Calculated properties

Calculations on FrAgF5 (C2/m, monoclinic) (biaxial ε_∥ = -1%, (010) plane) with r²SCAN+SOC yield a density of states within about 0.2 eV of the Fermi level of 0.074 states/eV per atom.
With r2SCAN, we obtain for MoNi3 (Pm-3n, cubic) a volume of 11.8 Å³/atom. Experimentally, MoNi3 (Pmmn) has a volume of 11.90 Å³/atom (diffraction).
Calculations on Ta2W3C5 (Amm2, orthorhombic) with vdW-DF3-opt1 (remark: doubtful: it includes the strain energy of another functional's geometry) yield a formation energy of -0.25 eV/atom.
Calculations on Mg2HgZnS4 (P-4m2, tetragonal) with PET-MAD-S 1.6 (machine-learned potential) yield an elastic constant C44 of 30.40 GPa, a Poisson's ratio (Hill average) of 0.343, a longitudinal speed of sound in a polycrystal of 4.705 km/s, a transverse speed of sound in a polycrystal of 2.298 km/s and an elastic Debye temperature of 271.5 K.
Calculations on Ba2CdGa2O6 (C2/m, monoclinic) with HSE06 (remark: without LO-TO splitting) yield a highest zone-center phonon frequency of 753 cm-1.
Calculations on SrLaSbS (R3m) with SevenNet-0 (machine-learned potential) yield a formation energy of -1.62 eV/atom.
With r2SCAN, we obtain for SrSc2HfO6 (R-3, rhombohedral) a density of 4.970 g/cm³, a mean distance to the nearest neighbour of 2.110 Å, a lattice constant a of 5.460 Å, a lattice constant c of 17.55 Å and a mean distance from the Sr site to its 6 nearest neighbours of 2.553 Å.
With r2SCAN, we obtain for Sc6Pt4AlGa (C2/m) a mean distance from Al to its 12 nearest neighbours of 2.959 Å and a mean distance from Ga to its 12 nearest neighbours of 2.975 Å.
Calculations on YNi2Si2 (I4/mmm, tetragonal) (biaxial ε_∥ = -2%, (110) plane) with r2SCAN yield a lattice constant a of 3.950 Å, a lattice constant c of 9.301 Å, a density of 6.010 g/cm³, a mean distance to the nearest neighbour of 2.417 Å, a shortest distance from Ni to its first shell of neighbours of 2.274 Å and a longest distance from Ni to its first shell of neighbours of 2.274 Å. In the lab, unstrained YNi2Si2 (I4/mmm) shows a = 3.955, c = 9.568 Å (powder, X-ray diffraction).
With SevenNet-l3i5 (machine-learned potential), we obtain for YCo2P2 (I4/mmm, tetragonal) (under biaxial strain of -2.4% in the (100) plane, other dimensions fixed) an energy relative to the unstrained cell of 19.50 meV/atom and a mean in-plane stress, positive in tension of -10.16 GPa.
Calculations on Ca2Mg3La (P4/mmm, tetragonal) with SevenNet-0 (machine-learned potential) (remark: without LO-TO splitting) yield a highest zone-center phonon frequency of 171 cm-1.
Calculations on HfPd6Zn (P4/mmm, tetragonal) (biaxial ε_∥ = +1.5%, (001) plane) with HISS yield a density of states within about 0.2 eV of the Fermi level of 0.385 states/eV per atom, an energy relative to the unstrained cell of 3.377 meV/atom and a mean in-plane stress, positive in tension of 2.482 GPa.
With PET-OMat-S (machine-learned potential), we obtain for GeSi4 (I-4m2) a volume of 21.0 Å³/atom.
Calculations on MgTa2S6 (Imm2) with PBEsol yield a volume of 21.2 Å³/atom.
Calculations on SrH2CaO2BrCl (Cm, monoclinic) with r2SCAN (remark: doubtful: two programs disagree under PBEsol) yield a mean distance from the Ca site to its 3 nearest neighbours of 2.329 Å.
Calculations on fluorite-type AuAl2 (biaxial ε_∥ = +1.2%, (001) plane) with r2SCAN yield a density of states within about 0.2 eV of the Fermi level of 0.295 states/eV per atom, a mean Fermi velocity of 11.08 10⁵ m/s, an energy relative to the unstrained cell of 2.178 meV/atom and a mean in-plane stress, positive in tension of 1.581 GPa.
Calculations on CaAuNiGe2 (I-4m2, tetragonal) with PET-OMat-S (machine-learned potential) yield a shear modulus (Hill average) of 21.63 GPa, a Young's modulus (Hill average) of 59.38 GPa, an elastic constant C11 of 123.9 GPa, an elastic constant C12 of 34.04 GPa, an elastic constant C13 of 66.87 GPa and an elastic constant C33 of 126.7 GPa.
Calculations on ZrNb2ReS8 (P3m1) (+0.8% biaxial strain in the (0001) plane) with rVV10 (remark: doubtful) yield a net magnetic moment of 0.09 μB/atom.
With r2SCAN, we obtain for HfRhBi (F-43m) an elastic constant C44 of 55.45 GPa, a Poisson's ratio (Hill average) of 0.323, a longitudinal speed of sound in a polycrystal of 4.130 km/s, a transverse speed of sound in a polycrystal of 2.112 km/s and an elastic Debye temperature of 253.1 K.
With r2SCAN, we obtain for ScAgSe2 (R3m, rhombohedral) a lattice constant a of 3.925 Å, a lattice constant c of 21.40 Å, a density of 5.424 g/cm³ and a mean distance to the nearest neighbour of 2.631 Å. As measured, ScAgSe2 (orthorhombic, AgErSe2 type, P212121) has a density of 5.33 g/cm³ (X-ray density).
Calculations on ScTaN2O (Pmc21, orthorhombic) with AM05 yield a hole mass (harmonic mean over directions) of 0.644 m_e.
With PBEsol, we obtain for Y2TiRh3 (P4/mmm) (on the lattice of Sc2TiRh3) a resistivity times mean free path, ρλ (along c) of 8.882 10⁻¹⁶ Ω m².
With MACE-MPA-0 (machine-learned potential), we obtain for Ba4Pt2ZnCuSb4 (Imm2, orthorhombic) an elastic Debye temperature of 192.4 K.
Calculations on ordered Hg0.5Zn0.5Te (Cm, monoclinic) with SevenNet-0 (machine-learned potential) yield a formation energy of -0.33 eV/atom.
Calculations on YLi4Ag (F-43m, cubic) with optB86b-vdW yield a volume of 18.4 Å³/atom.
Calculations on HfZrS2Se2 (Cm, monoclinic) (+1% strain applied along the [010] axis) with r²SCAN+rVV10 yield a calculated band gap of 0.94 eV.
With SG4, we obtain for ScZr2ZnN (P4/mmm, tetragonal) a formation energy of -0.95 eV/atom.
Calculations on NaH (Fm-3m) with PBEsol yield a bulk modulus of 24 GPa. In experiments on it, the bulk modulus is 19 GPa (NaCl).
Calculations on ZrTaSi2 (P21/m, monoclinic) with MS-PBEl yield a formation energy of -0.60 eV/atom.
With PET-OMAD-S (machine-learned potential), we obtain for RbNaCa2AsSb (P4mm, tetragonal) a lowest optical phonon at the zone centre (negative if imaginary) of -27.11 cm⁻¹.
Calculations on La4Ti3O12 (R-3, rhombohedral) (biaxial ε_∥ = +2.25%, (0001) plane) with PET-OMAD-S (machine-learned potential) (remark: doubtful: the cells may differ in a second way, such as a distortion that only some of them made, so their differences needn't come from the stated change) yield an energy relative to the unstrained cell of 32.91 meV/atom and a mean in-plane stress, positive in tension of 2.059 GPa.
Calculations on InGa3Sb4 (Amm2) with PBEsol (remark: without LO-TO splitting) yield a highest zone-center phonon frequency of 209 cm-1.